* Sr2RhO4 (I4/mmm), P = 9 GPa: PET-OMat-S (machine-learned potential) atomic volume 13 Å3/atom
* wurtzite AlSb: DFT (PBEsol) atomic volume 29 Å3/atom [measured: AlSb (F-43m): volume = 28.86 Å³/atom (diffraction)]